r²SCAN+D4 predicts that Ag$_{7}$Zn$_{3}$ (C2/m) has a cell volume per atom of 16.1 Å3/atom.
r²SCAN+D3(BJ) predicts that MoS$_{2}$Te$_{2}$Ti (P3m1) has a cell volume per atom of 22.3 Å3/atom.
HSE06 hybrid DFT predicts that Au$_{3}$CoSn$_{4}$ (P-3m1) has a cell volume per atom of 20.9 Å3/atom.
optB86b-vdW+U gives AlEuIn$_{2}$Mn (P4/mmm) a cell volume per atom of 23.4 Å3/atom.
r2SCAN meta-GGA predicts that GeTiZr (P-62m) has a cell volume per atom of 18.7 Å3/atom.
GGA-PBEsol gives Ga$_{3}$NPSb (P3m1) a cell volume per atom of 19.6 Å3/atom.
PET-OMAD-S+D3(BJ) (machine-learned potential) predicts that Bi3S3O2 (I4/mmm) (at 2 GPa) has a cell volume per atom of 19.1 Å3/atom. In experiments on Bi3S3O2 (I4/mmm) at ambient pressure, the volume is 20.31 Å³/atom (diffraction).
r2SCAN meta-GGA gives Co$_{4}$Fe$_{2}$Pd$_{3}$ (C2/m) a cell volume per atom of 12.7 Å3/atom.